{"formula": "tetragonal BiNbO6Sn2", "sg": "P4/mmm", "xc": "MACE-MPA-0 (machine-learned potential)", "atomic volume [Å^3/atom]": 15}
{"formula": "tetragonal In4PSb3", "sg": "P-4m2", "xc": "PET-MAD-S 1.6 (machine-learned potential)", "atomic volume [Å^3/atom]": 32}
{"formula": "orthorhombic Li2O3Si", "sg": "Cmc21", "case": "-1.6% biaxial strain in the (100) plane", "xc": "PET-OMat-S (machine-learned potential)", "atomic volume [Å^3/atom]": 10, "experimental value": "unstrained Li2O3Si (Cmc21): volume = 9.84 Å³/atom (diffraction)"}
{"formula": "trigonal MoN2W", "sg": "P3m1", "case": "-0.5% uniaxial strain along [11-20]", "xc": "PET-OMAD-S (machine-learned potential)", "atomic volume [Å^3/atom]": 11}
{"formula": "fcc Cu", "case": "at 1.5 GPa", "xc": "LAK", "atomic volume [Å^3/atom]": 12, "experimental value": "Cu (Fm-3m) at ambient pressure: volume = 11.60 Å³/atom (diffraction)"}
{"formula": "hexagonal Ge3N8Si3", "sg": "P-6", "case": "+1% biaxial strain in the (0001) plane", "xc": "PBE", "atomic volume [Å^3/atom]": 12}
{"formula": "orthorhombic CoH6InV2", "sg": "Amm2", "xc": "LDA", "atomic volume [Å^3/atom]": 7}
{"formula": "Ba2FeNbO6", "sg": "P4/mmm", "case": "+1% uniaxial strain along [100]", "xc": "CHGNet 0.3.0 (machine-learned potential)", "remark": "not the ground state", "atomic volume [Å^3/atom]": 14}
{"formula": "KYOS", "sg": "Pmm2", "xc": "PBE", "atomic volume [Å^3/atom]": 27}
{"formula": "Ti2NbCN2", "sg": "Immm", "xc": "PET-MAD-S 1.6 (machine-learned potential)", "atomic volume [Å^3/atom]": 10}
{"formula": "tetragonal BiCa2", "sg": "I4/mmm", "xc": "PBE", "atomic volume [Å^3/atom]": 34, "experimental value": "volume = 30.71 Å³/atom (diffraction)"}
{"formula": "beta-N4Si3", "case": "+0.75% biaxial strain in the (0001) plane", "xc": "GFN1-xTB (tight binding)", "atomic volume [Å^3/atom]": 11, "experimental value": "unstrained N4Si3 (P63/m): volume = 10.42 Å³/atom (diffraction)"}